DFT results

Crystal & Symmetry & Case & Method & Remark & Result & experiment \\
\hline
Cd$_3$In$_3$P$_3$Se$_2$S & Cm & at 1.5 GPa & HSE06 & - & lattice constant a 7.234 Å; lattice constant b 12.53 Å; lattice constant c 7.304 Å; density 5.125 g/cm³; mean distance to the nearest neighbour 2.544 Å; shortest distance from Cd to its first shell of neighbours 2.526 Å & - \\
Al7As4Sb3 & R3m & - & r2SCAN & - & lattice constant a 4.166 Å; lattice constant c 71.58 Å; density 3.954 g/cm³; mean distance to the nearest neighbour 2.512 Å & - \\
Ti$_3$GaB & Pm$\bar{3}$m & - & r2SCAN & - & lattice constant a 4.233 Å; density 4.906 g/cm³; mean distance to the nearest neighbour 2.292 Å; mean distance from B to its 6 nearest neighbours 2.117 Å & - \\
GaAl2P2Sb & I-4m2 & at 2 GPa & r2SCAN & - & lattice constant a 3.992 Å; lattice constant c 17.00 Å; density 3.768 g/cm³; mean distance to the nearest neighbour 2.416 Å; shortest distance from Al to its first shell of neighbours 2.380 Å; longest distance from Al to its first shell of neighbours 2.585 Å & - \\
La$_2$Y$_2$O$_4$TeSe & Amm2 & +2% biaxial strain in the (001) plane & r2SCAN & - & lattice constant a 5.734 Å; lattice constant b 5.734 Å; lattice constant c 12.52 Å; density 5.857 g/cm³; mean distance to the nearest neighbour 2.526 Å; shortest distance from Y to its first shell of neighbours 2.259 Å & - \\
BaLa$_2$SnO$_6$ & R3 & -3% uniaxial strain along [0001] & r2SCAN & - & lattice constant a 6.142 Å; lattice constant c 15.26 Å; density 6.295 g/cm³; mean distance to the nearest neighbour 2.201 Å; shortest distance from O to its first shell of neighbours 2.088 Å; longest distance from O to its first shell of neighbours 2.533 Å & - \\
FeAl$_2$ & Fddd & - & r2SCAN & - & lattice constant a 4.593 Å; lattice constant b 7.693 Å; lattice constant c 8.517 Å; density 4.848 g/cm³; mean distance to the nearest neighbour 2.489 Å; mean distance from Al to its 10 nearest neighbours 2.570 Å & - \\
Ni$_3$Sn$_4$ & C2/m & - & r2SCAN & - & lattice constant a 12.18 Å; lattice constant b 4.058 Å; lattice constant c 5.202 Å; density 8.707 g/cm³; mean distance to the nearest neighbour 2.584 Å; β of the conventional cell 105.1 ° & a = 12.214, b = 4.06, c = 5.219 Å (diffraction, on the paper's own axes), density 8.65 g/cm³ (298 K) \\
GeS & R-3m & - & r2SCAN+rVV10 & - & lattice constant a 3.608 Å; lattice constant c 22.60 Å; density 4.094 g/cm³; mean distance to the nearest neighbour 2.419 Å; mean distance from S to its 3 nearest neighbours 2.419 Å & GeS (amorphous): density 3.31 g/cm³ (red-brown form, specific gravity) \\
HfWZn$_4$ & F$\bar{4}$3m & - & r2SCAN & - & lattice constant a 7.060 Å; density 11.77 g/cm³; mean distance to the nearest neighbour 2.631 Å & - \\
strontium aluminate & Pnma & at 10 GPa & r2SCAN & - & lattice constant a 9.066 Å; lattice constant b 2.867 Å; lattice constant c 10.42 Å; density 5.041 g/cm³; mean distance to the nearest neighbour 1.973 Å; shortest distance from Sr to its first shell of neighbours 2.389 Å & - \\
Cs$_2$O$_8$IBr & I$\bar{4}$m2 & - & r2SCAN & - & lattice constant a 5.875 Å; lattice constant c 14.76 Å; density 3.915 g/cm³; mean distance to the nearest neighbour 1.938 Å; shortest distance from I to its first shell of neighbours 1.774 Å; longest distance from I to its first shell of neighbours 1.774 Å & - \\
MnRe$_3$Ga$_4$Si$_4$ & I4mm & -1.5% uniaxial strain along [110] & r2SCAN & - & lattice constant a 4.444 Å; lattice constant c 16.04 Å; density 10.54 g/cm³; mean distance to the nearest neighbour 2.524 Å; shortest distance from Ga to its first shell of neighbours 2.582 Å; longest distance from Ga to its first shell of neighbours 3.173 Å & - \\
antimony(III) oxyfluoride & P2$_1$ & - & rVV10 & doubtful & lattice constant a 3.762 Å; lattice constant b 4.192 Å & - \\
Ti$_2$ZrVGe$_2$ & P$\bar{4}$m2 & - & r2SCAN & - & lattice constant a 3.723 Å; lattice constant c 7.264 Å; density 6.318 g/cm³; mean distance to the nearest neighbour 2.623 Å; shortest distance from Ge to its first shell of neighbours 2.618 Å; longest distance from Ge to its first shell of neighbours 2.750 Å & - \\
Ba$_2$TaO$_4$ & I4/mmm & at 2 GPa & r2SCAN & - & lattice constant a 4.067 Å; lattice constant c 13.35 Å; density 7.818 g/cm³; mean distance to the nearest neighbour 2.206 Å; shortest distance from Ta to its first shell of neighbours 2.023 Å; longest distance from Ta to its first shell of neighbours 2.033 Å & - \\